DFT results

## AgZnInTe3 (space group C222_1, orthorhombic)
r2SCAN+rVV10 results
calculated band gap E_g: 0.82 eV

## HgZn3Te4 (space group I-42m, tetragonal)
HSE results
calculated band gap E_g: 1.56 eV

## NdFeGe2O7 (space group P2_1/c, monoclinic)
r2SCAN+U results
remark: 4f levels left out
calculated band gap E_g: 2.95 eV

## CaIn2F4 (space group I4/mmm)
rev-vdW-DF2 results
calculated band gap E_g: 1.64 eV

## KNbWO6 (space group Ima2)
G0W0 with spin-orbit coupling results
calculated band gap E_g: 4.81 eV

## AcGaO3 (space group Pm-3m, cubic)
HSE results
calculated band gap E_g: 4.94 eV

## Ca2Si5N8 (space group Cc, monoclinic)
HSE results
calculated band gap E_g: 4.69 eV
experiment: optical gap = 4.96 eV (roughly, at an unstated temperature, by diffuse reflection, on a powder)

## RbTmW2O8 (rubidium thulium double tungstate) (space group C2/c, monoclinic)
HSE results
remark: 4f levels left out
calculated band gap E_g: 5.11 eV

## CsCoAlF6 (space group Imma)
HSE results
calculated band gap E_g: 5.18 eV

## Cs3OBr (space group P63/mmc)
HSE results
calculated band gap E_g: 2.88 eV

## Ca5Sb3O (space group I4/mcm, tetragonal)
HSE results
calculated band gap E_g: 0.00 eV

## α-MnMoO4-type chromium vanadate
r2SCAN+U results
calculated band gap E_g: 2.41 eV
experiment: CrVO4 (phase II): band gap = 2.6 eV

## Li2Mg3Si2 (space group R3m)
LAK results
calculated band gap E_g: 0.50 eV

## Ba2GeTe2Se2 (space group P21/m)
HSE results
calculated band gap E_g: 1.55 eV

## Ca3Ga5 (space group Cmcm, orthorhombic)
r²SCAN results
calculated band gap E_g: 0.00 eV

## Ca2BiF (space group P2_1/c, monoclinic)
HSE results
calculated band gap E_g: 1.57 eV

## rock salt scandium arsenide (space group Fm-3m, cubic)
r2SCAN+rVV10 results
calculated band gap E_g: 0.00 eV
experiment: band gap = 0 eV (metallic, no gap)

## modified spinel magnesium orthosilicate
HSE results
calculated band gap E_g: 6.63 eV
experiment: Mg2SiO4 (forsterite, Pnma): band gap = 8.8 eV (298 K, approximate value)

## Th4AlAs3 (space group P2/c, monoclinic)
r2SCAN+rVV10 results
calculated band gap E_g: 0.00 eV

## LiPbCl3 (space group Cmcm, orthorhombic)
r²SCAN results
calculated band gap E_g: 4.23 eV

## NaTl2ScF6 (space group Fm-3m)
HSE results
calculated band gap E_g: 5.72 eV

## V5P2N (space group Pbam, orthorhombic)
LDA results
calculated band gap E_g: 0.00 eV

## (C6H16O2N2)(HI2O6)(IO3) (space group P2_1, monoclinic)
r2SCAN+rVV10 results
calculated band gap E_g: 3.82 eV

## Ga8As7P (space group F-43m)
GW (G0W0@r2SCAN) results
calculated band gap E_g: 1.49 eV